We ran PBE+U on rhombohedral Mn3AsO7 (R3m) and found that its largest spin moment on one atom is 4.010 μB.
We ran rVV10 on Mn2SSe (P4mm) (+1.5% biaxial strain in the (001) plane) and found that its largest spin moment on one atom is 3.440 μB, its energy relative to the unstrained cell is 1.949 meV/atom and its mean in-plane stress, positive in tension is 0.979 GPa.
When CuAlCr4S8 (F-43m) is calculated with PBE0, the largest spin moment on one atom is 3.114 μB. Experiment gives it an ordered moment of 2.2 μB (for Cr, 2 K, powder neutron diffraction).
When tetragonal LaMnFeGe2 (I-4m2) is calculated with DFT (PBEsol), the largest spin moment on one atom is 2.668 μB.
We ran DFT (PBEsol) on monoclinic BiFeTa2O8 (Cm) (uniaxial strain ε = +1% along [010]) and found that its largest spin moment on one atom is 3.974 μB, its energy relative to the unstrained cell is 1.049 meV/atom and its uniaxial stress, positive in tension is 2.854 GPa.
When orthorhombic Eu2AuIn3 (Cmcm) is calculated with PBE+U, the largest spin moment on one atom is 6.750 μB.
When rhombohedral MnSe (R-3m) (pressure: 2 GPa) is calculated with LAK, the largest spin moment on one atom is 4.347 μB.
When MnAl2O4 spinel is calculated with DFT (PBEsol), the largest spin moment on one atom is 4.327 μB. Experiment gives it an ordered moment of 3.58 μB (spinel, for Mn, 4.2 K, tetrahedral site, inversion 0.042, not corrected for inversion, neutron diffraction).
We ran DFT (PBEsol) on rhombohedral Bi2FeAlSe6 (R3) and found that its largest spin moment on one atom is 3.328 μB.
We ran PBE+U on β-CrAsO4 and found that its largest spin moment on one atom is 2.940 μB.
When orthorhombic SrCrSi2O7 (Cmcm) is calculated with DFT (r2SCAN), the largest spin moment on one atom is 2.060 μB.
When cubic CsMnF3 (Pm-3m) (using the RbMnF3 cell parameters) is calculated with WC, the largest spin moment on one atom is 4.296 μB. Measurements on unstrained CsMnF3 (Pm-3m) find an ordered moment of 4.77 μB (for Mn, 10 K, neutron powder diffraction).